Calculated properties

crystal & space group & case & method & remark & result & experiment \\
\hline
Mg-Ti codoped zincblende AlN with 4.17% and 4.17% of the cations replaced, respectively & - & zero stress, one Al₄₄Mg₂Ti₂N₄₈ special quasirandom structure (SQS) & DFT-PBEsol & not checked against measurements & a-axis length 4.398 angstrom & - \\
In-doped layered hexagonal Al₀.₈₃Sc₀.₁₇N (16.7% of cation sites, layers held flat) & - & zero stress, one Al₃₂Sc₈In₈N₄₈ special quasirandom structure (SQS) & DFT (LDA) & not checked against measurements & a-axis length 3.409 angstrom; cell parameter c 4.332 angstrom & - \\
LuNiAl4 & Cmcm & axes a < c < b & DFT (r2SCAN) & - & unit cell dimension a 3.994 angstrom; lattice parameter b 15.084 angstrom; cell parameter along the c axis 6.580 angstrom & - \\
NaPd3O4 & Pm-3n & - & DFT (r2SCAN) & - & unit cell dimension a 5.666 angstrom & a = 5.648 Å (cubic NaPt3O4 type, powder, diffraction) \\
Lu-doped layered hexagonal GaN (16.7% of cation sites, layers held flat) & - & lattice-matched in plane to wurtzite (0001), biaxially strained by +1%, one SQS supercell (Ga₄₀Lu₈N₄₈) & DFT (LDA) & not checked against measurements & a-axis length 3.270 angstrom; cell parameter c 4.881 angstrom & - \\
polar orthorhombic (space group No. 29) ZrO₂ co-substituted with Al (6.25% of cation sites) and Y (6.25% of cation sites) plus compensating O-site vacancies (3.12% of O sites) & - & zero stress, one Zr₂₈Al₂Y₂O₆₂ special quasirandom structure (SQS) & DFT (r2SCAN) & not checked against measurements; a more distorted form of the stress-free polar phase is lower & a-axis length 5.296 angstrom; lattice constant b 5.082 angstrom; cell parameter c 5.102 angstrom & - \\
(Ca, Zr) co-doped layered hexagonal AlN with 25% Ca and 25% Zr on the cation sites, layers held flat & - & zero stress, one Al₂₄Ca₁₂Zr₁₂N₄₈ special quasirandom structure (SQS) & DFT (LDA) & not checked against measurements & a-axis length 3.559 angstrom; cell parameter c 4.449 angstrom & - \\
wurtzite ZnO with Cd on 4.17% of the cation sites & - & stress-free, one quasi-random Zn46Cd2O48 cell & DFT (LDA) & not checked against measurements & a-axis length 3.202 angstrom; cell parameter c 5.173 angstrom & - \\
polar orthorhombic (Pca21) Hf0.5Zr0.5O2 with Y on 12.5% of the cation sites and Ta on 12.5% of the cation sites & - & stress-free, one quasi-random Hf12Zr12Y4Ta4O64 cell & DFT (r2SCAN) & not checked against measurements & a-axis length 5.281 angstrom; lattice constant b 5.069 angstrom; cell parameter c 5.100 angstrom & - \\
CrB-type AlHf & Cmcm & lattice constants a < c < b & RPBE & - & unit cell dimension a 3.279 angstrom; lattice parameter b 10.958 angstrom; cell parameter along the c axis 4.329 angstrom & a = 3.253, b = 10.822, c = 4.28 Å (on the paper's own axes) \\
lead-doped ZrO₂ in the polar Pca2_1 phase, Pb on 3.12% of cation sites with compensating V_O on 1.56% of O sites & - & zero stress, one Zr₃₁PbO₆₃ special quasirandom structure (SQS) & DFT-PBEsol & not checked against measurements & a-axis length 5.272 angstrom; lattice constant b 5.047 angstrom; cell parameter c 5.089 angstrom & - \\
erbium-doped HfO₂ in the polar Pca2_1 phase, Er on 6.25% of cation sites with compensating V_O on 1.56% of O sites & - & (111) film, biaxial strain ε = -2%, one quasi-random cation arrangement in a Hf₃₀Er₂O₆₃ cell & DFT (LDA) & not checked against measurements & a-axis length 5.144 angstrom; lattice constant b 4.957 angstrom; cell parameter c 5.003 angstrom & - \\
zinc-blende InAs & F-43m & - & DFT (r2SCAN) & - & unit cell dimension a 6.131 angstrom & a = 6.06 Å (unstrained) \\
rocksalt-structured GaN with substitutional Lu at a cation fraction of 4.17% & - & zero stress, one Ga₄₆Lu₂N₄₈ special quasirandom structure (SQS) & DFT (LDA) & not checked against measurements & a-axis length 4.209 angstrom & - \\
wurtzite Al0.75Sc0.25N with Zn on 12.5% of the cation sites and compensating vacancies on 4.17% of the N sites & - & stress-free, one quasi-random Al30Sc12Zn6N46 cell & DFT (r2SCAN) & not checked against measurements & a-axis length 3.261 angstrom; cell parameter c 5.015 angstrom & - \\
indium-doped ZrO₂ in the polar Pca2_1 phase, In on 12.5% of cation sites with compensating V_O on 3.12% of O sites & - & zero stress, one Zr₂₈In₄O₆₂ special quasirandom structure (SQS) & DFT (r2SCAN) & not checked against measurements & a-axis length 5.284 angstrom; lattice constant b 5.092 angstrom; cell parameter c 5.122 angstrom & - \\
AlN (wurtzite), Lu content 33.3% of cation sites & - & (0001) film, biaxial strain ε = -3%, one quasi-random cation arrangement in an Al₃₂Lu₁₆N₄₈ cell & r2SCAN+rVV10 & not checked against measurements & a-axis length 3.212 angstrom; cell parameter c 5.272 angstrom & - \\
polar orthorhombic (Pca21) ZrO2 with Lu on 6.25% of the cation sites and compensating vacancies on 1.56% of the O sites & - & stress-free, one quasi-random Zr30Lu2O63 cell & hybrid DFT (HSE06) & not checked against measurements & a-axis length 5.273 angstrom; lattice constant b 5.069 angstrom; cell parameter c 5.106 angstrom & - \\
polar orthorhombic (Pca21) ZrO2 with Ge on 6.25% of the cation sites & - & (111) film at -1% biaxial strain, one quasi-random Zr30Ge2O64 cell & r2SCAN+rVV10 & not checked against measurements & a-axis length 5.283 angstrom; lattice constant b 5.017 angstrom; cell parameter c 5.047 angstrom & - \\
zinc blende GaN with O on 12.5% of the anion sites and compensating vacancies on 4.17% of the cation sites & - & variable-cell relaxation to zero stress, Ga₄₆N₄₂O₆ supercell & r2SCAN+rVV10 & not checked against measurements & a-axis length 4.484 angstrom & - \\
Mo₅SiB₂ (T2) & - & - & DFT (r2SCAN) & - & unit cell dimension a 6.022 angstrom; cell parameter along the c axis 11.092 angstrom & a = 6.01, c = 11.03 Å (Cr5B3 type (D8l)) \\
ZrO₂:(Ga,Ta) in the polar Pca2₁ phase, on 3.12% and 3.12% of cation sites respectively & - & zero stress, one Zr₃₀GaTaO₆₄ special quasirandom structure (SQS) & DFT-PBEsol & not checked against measurements & a-axis length 5.256 angstrom; lattice constant b 5.039 angstrom; cell parameter c 5.062 angstrom & - \\
Ba-doped SrTiO₃ perovskite (3 Ba replacing Sr per 4 f.u.) & - & lowest arrangement found, (110) film at -2% biaxial strain, space group Pmm2, pseudocubic axes a ≤ b & DFT (LDA) & not checked against measurements; for one orientation of the dopants & unit-cell dimension a 3.913 angstrom; lattice parameter b 3.913 angstrom; unit-cell edge length c 3.846 angstrom; V/f.u. 58.85 Å3; mean octahedron–anion–octahedron bond angle 175.3 degrees; max. cell-angle deviation from 90° 1.9 degrees & - \\
Zn-Ta co-doped wurtzite AlN with 25% Zn and 12.5% Ta on the cation sites & - & zero stress, one Al₃₀Zn₁₂Ta₆N₄₈ special quasirandom structure (SQS) & r2SCAN+rVV10 & not checked against measurements & a-axis length 3.187 angstrom; cell parameter c 5.076 angstrom & - \\
polar orthorhombic (Pca21) Hf0.5Zr0.5O2 with Sm on 6.25% of the cation sites and compensating vacancies on 1.56% of the O sites & - & stress-free, one quasi-random Hf15Zr15Sm2O63 cell & DFT (r2SCAN) & not checked against measurements & a-axis length 5.288 angstrom; lattice constant b 5.073 angstrom; cell parameter c 5.113 angstrom & - \\
B1 MgO with 4 substitutional Be on the Mg sublattice per 16-formula-unit supercell & - & one quasi-random cell, (111) film clamped to the lattice of TiN, space group P1, pseudocubic axes a ≤ b ≤ c & DFT-PBEsol & not checked against measurements; for one orientation of the dopants & unit-cell dimension a 4.179 angstrom; lattice parameter b 4.187 angstrom; unit-cell edge length c 4.212 angstrom; V/f.u. 18.41 Å3; max. cell-angle deviation from 90° 1.8 degrees & - \\
zb-GaN:Lu with Lu on 16.7% of cation sites & - & zero stress, one Ga₄₀Lu₈N₄₈ special quasirandom structure (SQS) & DFT (r2SCAN) & not checked against measurements & a-axis length 4.600 angstrom & - \\
o-HfO₂ (Pca21) with 6.25 cation % La filled layer by layer into adjacent cation planes stacked along [001] and compensating vacancies at 1.56% of the O positions & - & variable-cell relaxation to zero stress, Hf₃₀La₂O₆₃ supercell & r2SCAN+rVV10 & not checked against measurements & a-axis length 5.253 angstrom; lattice constant b 5.052 angstrom; cell parameter c 5.075 angstrom & - \\
wurtzite GaN with Li on 8.33% of the cation sites and Hf on 16.7% of the cation sites & - & stress-free, one quasi-random Ga36Hf8Li4N48 cell & hybrid DFT (HSE06) & not checked against measurements & a-axis length 3.267 angstrom; cell parameter c 5.188 angstrom & - \\
(Ca, Ta) co-doped layered hexagonal GaN with 25% Ca and 12.5% Ta on the cation sites, layers held flat & - & zero stress, one Ga₃₀Ca₁₂Ta₆N₄₈ special quasirandom structure (SQS) & DFT (r2SCAN) & not checked against measurements & a-axis length 3.556 angstrom; cell parameter c 4.607 angstrom & - \\
polar orthorhombic (space group No. 29) ZrO₂ co-substituted with Gd (6.25% of cation sites) and Ce (3.12% of cation sites) plus compensating O-site vacancies (1.56% of O sites) & - & zero stress, one Zr₂₉Gd₂CeO₆₃ special quasirandom structure (SQS) & DFT (LDA) & not checked against measurements & a-axis length 5.228 angstrom; lattice constant b 5.049 angstrom; cell parameter c 5.076 angstrom & - \\
LiIrGa2 & Fm-3m & - & RPBE & - & unit cell dimension a 6.1426 angstrom & a = 6.004 Å (diffraction) \\